First-principles data

gallium titanium oxide Ga$_{5}$Ti$_{6}$O$_{16}$ (#166) | r2SCAN | mean atomic volume 12.4 Å³/atom
scandium indium sulfide ScInS$_{2}$ (#15) | r2SCAN | mean atomic volume 23.3 Å³/atom
yttrium manganese silicide Y$_{5}$MnSi$_{3}$ (#57) | r2SCAN | mean atomic volume 23.2 Å³/atom
Mg8Hg7TcSe8S8 (R3m) | r2SCAN+rVV10 | mean atomic volume 25.5 Å³/atom
forsterite (Mg$_{2}$SiO$_{4}$) | r2SCAN+rVV10 | mean atomic volume 10.2 Å³/atom; vs measured: volume 10.37 Å³/atom (diffraction)
SnGeP$_{4}$N$_{8}$ (#7) | r2SCAN+rVV10 | mean atomic volume 12.4 Å³/atom
Hf(BH$_{4}$)$_{2}$F$_{2}$ (#42) | r2SCAN+rVV10 | mean atomic volume 9.2 Å³/atom
Mg$_{5}$Ag$_{9}$ intermetallic (#123) | r2SCAN | mean atomic volume 17.7 Å³/atom
Sc2Hf3CN4 (I4/mmm) | r2SCAN | mean atomic volume 11.7 Å³/atom
strontium nickel oxide Sr$_{14}$Ni$_{7}$O$_{27}$ (#71) | r2SCAN | mean atomic volume 12.9 Å³/atom
Cs3Sc8Zr4O8N8 (R-3m) | r2SCAN+rVV10 | mean atomic volume 14.2 Å³/atom
Zr$_{7}$O$_{13}$(TeO$_{3}$) (#1) | r2SCAN | mean atomic volume 11.6 Å³/atom
LiTiAl6 (P4/mmm) | r2SCAN | mean atomic volume 15.7 Å³/atom
monoclinic Sr7HgSc16Se32 (C2/m, #12) | HSEsol | mean atomic volume 26.2 Å³/atom
calcium lutetium hafnium nitride CaLu$_{2}$Hf$_{3}$N$_{6}$ (#12) | r2SCAN | mean atomic volume 12.4 Å³/atom
MnCoPtSn intermetallic (#131) | r2SCAN | mean atomic volume 15.2 Å³/atom
AlP (Pbca) | r2SCAN | mean atomic volume 21.4 Å³/atom
CoGa$_{2}$Al intermetallic (#65) | r2SCAN | mean atomic volume 15.5 Å³/atom
barium osmium oxide Ba$_{2}$OsO$_{6}$ (#12) | r2SCAN | mean atomic volume 15.6 Å³/atom
lithium copper fluoride Li$_{7}$CuF$_{8}$ (#225) | r2SCAN | mean atomic volume 8.6 Å³/atom
Ti3O5 (C2/m) | r2SCAN | mean atomic volume 10.8 Å³/atom; vs measured: volume 10.93 Å³/atom (diffraction)
scandium zirconium nitride ScZrN$_{2}$ (#129) | r2SCAN | mean atomic volume 11.7 Å³/atom
Ba$_{2}$H$_{3}$(OH) (#11) | r2SCAN+rVV10 | mean atomic volume 15.7 Å³/atom
Y$_{6}$ScZr$_{3}$Pt$_{6}$ intermetallic (#149) | r2SCAN | mean atomic volume 22.2 Å³/atom